DFT results

| Compound | Space group | System | Theory | Remark | Result | experiment |
|---|---|---|---|---|---|---|
| AgAl5Se8 | F-43m, cubic | - | HSE06 | - | highest zone-centre vibration of the computed cell 390.0 cm⁻¹ | - |
| ReRh2Al3 | P4/mmm | - | PET-OMat-S (machine-learned potential) | - | highest zone-centre vibration of the computed cell 376.3 cm⁻¹ | - |
| HfBr4 | P2/c, monoclinic | - | r²SCAN+D3(BJ) | - | highest zone-centre vibration of the computed cell 252.3 cm⁻¹ | - |
| CaOBr | C2/m, monoclinic | - | rVV10 | - | highest zone-centre vibration of the computed cell 799.3 cm⁻¹ | - |
| Lu2Sc2S3O4 | Amm2 | - | HSE06 | - | highest zone-centre vibration of the computed cell 577.4 cm⁻¹; energy of mixing from Lu4S3O4 and Sc4S3O4 in the Amm2 structure -0.599 meV/atom | - |
| TiS3 | P2_1/m, monoclinic | - | HSE06+D3 | - | highest zone-centre vibration of the computed cell 592.5 cm⁻¹ | - |
| ZnCd2Se3 | Cc, monoclinic | - | r²SCAN | - | highest zone-centre vibration of the computed cell 207.2 cm⁻¹ | - |
| ordered Ta0.5Nb0.5CoSi0.5Ge0.5 | I-4, tetragonal | - | HSE06 | - | highest zone-centre vibration of the computed cell 375.0 cm⁻¹; energy of mixing from TaNbCo2Si2 and TaNbCo2Ge2 in the P-4m2 structure -0.853 meV/atom | - |
| Sn2SrCs2Se2S2 | C2/m, monoclinic | - | r²SCAN | - | highest zone-centre vibration of the computed cell 282.7 cm⁻¹ | - |
| SbTeS | P-1, triclinic | - | LDA | - | highest zone-centre vibration of the computed cell 307.3 cm⁻¹ | - |
| CrCuO2 | Cmcm, orthorhombic | at 4.5 GPa | GGA-PBEsol | - | highest zone-centre vibration of the computed cell 740.0 cm⁻¹; largest spin moment on one atom 2.334 μB | CrCuO2 (R-3m): ordered moment = 2.8 μB (for Cr, give or take 0.2, the largest moment of an elliptical helix, at 5 K, by neutron diffraction, on a single crystal) |
| Sn4Ge2SeS5 | Cm, monoclinic | - | GGA-PBEsol | - | highest zone-centre vibration of the computed cell 236.9 cm⁻¹; energy of mixing from Sn2GeSe3 and Sn2GeS3 in the P3m1 structure 1.679 meV/atom | - |
| V2TaHf3 | P4mm, tetragonal | - | PET-OMat-S (machine-learned potential) | - | highest zone-centre vibration of the computed cell 255.8 cm⁻¹; energy of mixing from Ta2V and Hf2V in the P4/nmm structure 50.40 meV/atom | - |
| ordered Hf0.5Zr1.5TaN3 | C2, monoclinic | - | PET-OMAD-S (machine-learned potential) | - | highest zone-centre vibration of the computed cell 573.8 cm⁻¹ | - |
| La3H2FCl6 | Cm, monoclinic | - | r²SCAN+D3(BJ) | - | highest zone-centre vibration of the computed cell 1113 cm⁻¹; energy of mixing from LaHCl2 and LaFCl2 in the R3m structure 1.748 meV/atom | - |
| In2Sn2BiSb | P-4m2 | - | GGA-PBEsol | doubtful: the cells may differ in a second way, such as a distortion that only some of them made, so their differences needn't come from the stated change | highest zone-centre vibration of the computed cell 114.0 cm⁻¹ | - |